Computed values

At the DFT-LDA level, InAlBN<sub>3</sub> (space group Cmcm) (remark: doubtful: it includes the strain energy of another functional's geometry) shows a formation energy of -0.56 eV/atom.

At the SCAN level, CsInMoS<sub>4</sub> (space group F-43m) shows a hole mass (harmonic mean over directions) of 0.793 m_e.

At the WC level, Sr<sub>2</sub>MnS<sub>4</sub> (space group I4/mmm) (+2.4% biaxial strain in the (001) plane) shows a net magnetic moment of 0.48 μB/atom.

At the RPBE level, InGaN2 (space group P3m1) (remark: doubtful: the gap is so narrow that the bands may be crossed or inverted) shows a theoretical band gap of 0.14 eV. Measurements on In0.5Ga0.5N (alloy, wurtzite, P63mc) find a band gap of 1.75 eV (film, 295 K, optical absorption).

At the MACE-MPA-0 (machine-learned potential) level, In<sub>4</sub>Ga<sub>3</sub>AlN<sub>8</sub> (space group Pm) shows a bulk modulus of 123 GPa.

According to GGA-PBE, wurtzite BeTe (-2.25% biaxial strain in the (0001) plane) has a mean electronic relative permittivity of 7.622. Experimentally, unstrained BeTe (zinc blende, F-43m) has an electronic permittivity of 7 (298 K, infrared reflection).

At the r²SCAN level, YLuTa2O8 (space group C2) (+2.4% biaxial strain in the (001) plane) shows a mean electron effective mass of 1.66 m_e.

According to PET-MAD-S 1.6 (machine-learned potential), TiVGeSi<sub>3</sub> (space group C2) has a volume of 13.6 Å³/atom.